Computed values

Task: estimate the DFT (PBEsol) result for Ti4NiPt in P4/mmm (1 + 1 superlattice).
Answer: formation energy from the elements -0.50 eV/atom

Q: What does DFT (r2SCAN) give for rhombohedral ordered HfAuIn0.5Ga0.5 in No. 160 ((2+2) SL)?
A: The density ρ is 12.31 g/cm³, the average nearest-neighbor distance is 2.708 Å, the a is 4.468 Å, the c-axis length is 43.80 Å, the In–neighbour distance averaged over the 4 closest atoms is 2.762 Å and the Ga–neighbour distance averaged over the 4 closest atoms is 2.712 Å.

Q: What does hybrid DFT (HSE06) give for monoclinic AsB4P2Sb in No. 6 ((2+2) SL)?
A: The formation energy from the elements is -0.11 eV/atom.

Q: What does DFT (PBEsol) give for monoclinic Co3Fe3Pt2 in No. 11 ((2+2) SL)?
A: The average volume per atom is 12.0 Å^3/atom.

Q: What does PET-OMat-S (machine-learned potential) give for tetragonal GdPd2Zr2 in No. 139?
A: The formation energy from the elements is -0.46 eV/atom.

Q: What does MGGAC give for tetragonal Co3Ti in No. 139 (remark: doubtful)?
A: The average DOS within approximately ±0.4 eV of the Fermi level is 0.577 states/eV per atom, the spin polarization near EF is -59.08 % and the largest local magnetic moment (spin contribution) is 1.584 μB.

Q: What does SG4 give for triclinic ordered Ni2Al0.5Ga0.5SiGe2 in No. 1 ((1+1) SL)?
A: The average DOS within approximately ±0.4 eV of the Fermi level is 0.256 states/eV per atom.

Q: What does DFT (r2SCAN) give for monoclinic AgInSSe in No. 7 ((2+2) SL)?
A: The average DOS within approximately ±0.4 eV of the Fermi level is 0.150 states/eV per atom.

Experimentally, Se2W (layer-type, P63/mmc) has a band gap of 1.2 eV.
Task: estimate the HISS result for 3R-Se2W.
Answer: theoretical Eg 1.62 eV

Q: What does DFT (PBEsol) give for tetragonal CPt3Sr in No. 99?
A: The theoretical Eg is 0.00 eV.

Measurements on Si2Ta (P6222) find a band gap of 0 eV (a metal, no gap).
Q: What does hybrid DFT (HSE06) give for orthorhombic Si2Ta in No. 70?
A: The theoretical Eg is 0.00 eV.

Q: What does BEEF-vdW give for Zr3Ta3Ir2 in R32?
A: The formation energy from the elements is -0.40 eV/atom.

Experimentally, AsIn (Fm-3m) has a bulk modulus of 40.6 GPa (6-coordinate, high-pressure phase).
Q: What does DFT (r2SCAN) give for B1 AsIn?
A: The bulk elastic modulus is 72 GPa.

Q: What does GFN1-xTB (tight binding) give for monoclinic Nb2Se3 in No. 11?
A: The average DOS within approximately ±0.4 eV of the Fermi level is 1.059 states/eV per atom.

Q: What does TPSS give for tetragonal PdPtSi2Zr in No. 119?
A: The reflectance (589 nm) is 51.38 %, the 589 nm refractive index is 2.940, the absorption index k at 589 nm is 2.944, the 193 nm refractive index is 1.820 and the absorption index k at 193 nm is 2.109.

Q: What does DFT (PBEsol) give for orthorhombic Co4NiPt in No. 31 ((2+2) SL)?
A: The average DOS within approximately ±0.4 eV of the Fermi level is 1.108 states/eV per atom, the spin polarization near EF is -56.53 % and the largest local magnetic moment (spin contribution) is 1.688 μB.

Task: estimate the LAK result for orthorhombic GeNi.
Answer: reflectance (589 nm) 54.91 %, 589 nm refractive index 3.285, absorption index k at 589 nm 3.283, 193 nm refractive index 1.176 and absorption index k at 193 nm 2.445

As measured, B2V (P6/mmm) has a band gap of 0 eV (a metal, no gap).
Task: estimate the DFT (r2SCAN) result for AlB2-type B2V.
Answer: theoretical Eg 0.00 eV

Q: What does hybrid DFT (HSE06) give for orthorhombic ordered CaPb2Te1.5Se1.5 in No. 59 ((2+2) SL)?
A: The average volume per atom is 31.4 Å^3/atom.

Task: estimate the DFT (PBEsol) result for orthorhombic Co2Mn in No. 69.
Answer: formation energy from the elements 0.15 eV/atom

Task: estimate the DFT (PBEsol) result for monoclinic ordered Na0.5Li0.5TiS2 in No. 10 ((1+1) SL).
Answer: average DOS within approximately ±0.4 eV of the Fermi level 0.489 states/eV per atom

Q: What does BEEF-vdW give for rhombohedral CoGa2Sc4Zn in No. 166?
A: The magnetic moment per atom is 0.07 μ_B/atom.

Task: estimate the DFT-LDA result for tetragonal ordered Zr0.5Ti0.5Al3 in No. 107 ((1+1) SL).
Answer: S-wave velocity of the polycrystalline material 4.827 km s⁻¹ and θD from the mean sound velocity 631.9 K

Task: estimate the DFT-LDA result for TiAuGeSi in P4/nmm.
Answer: reflectance (589 nm) 61.80 %, 193 nm refractive index 1.170 and absorption index k at 193 nm 2.484

Task: estimate the PBEsol+DMFT result for orthorhombic AgCdFeNiZn4 in No. 25 ((2+2) SL).
Answer: largest persistent d-electron local moment in the paramagnet 1.806 μB, largest unscreened (instantaneous) d-shell local moment 2.196 μB and ratio of the quasiparticle effective mass to the band mass 4.185

Task: estimate the rev-vdW-DF2 result for orthorhombic F2RbTl in No. 51 ((4+4) SL).
Answer: average electron effective mass 0.54 mₑ

Task: estimate the DFT (r2SCAN) result for orthorhombic CoPdSi2 in No. 31 ((2+2) SL).
Answer: density ρ 7.033 g/cm³, average nearest-neighbor distance 2.331 Å, a 3.222 Å, lattice parameter b 10.83 Å, c-axis length 5.993 Å and Pd–neighbour distance averaged over the 10 closest atoms 2.637 Å

Task: estimate the DFT (r2SCAN) result for orthorhombic As2Ir2LaY in No. 44 ((1+1) SL).
Answer: average volume per atom 21.2 Å^3/atom

Task: estimate the DFT (PBEsol) result for tetragonal BPt2 in No. 123.
Answer: average volume per atom 12.8 Å^3/atom

Task: estimate the PET-OMat-S (machine-learned potential) result for tetragonal CoNi3S2Se2 in No. 111 ((2+2) SL).
Answer: average volume per atom 17.9 Å^3/atom

Task: estimate the PET-OMat-S (machine-learned potential) result for monoclinic AgCo2Rh2Ru in No. 6 ((2+2) SL).
Answer: average volume per atom 13.8 Å^3/atom

Q: What does DFT (PBEsol) give for Mg4SSe3 in I-42m (remark: doubtful)?
A: The hole conductivity effective mass (directional harmonic mean) is 0.541 mₑ.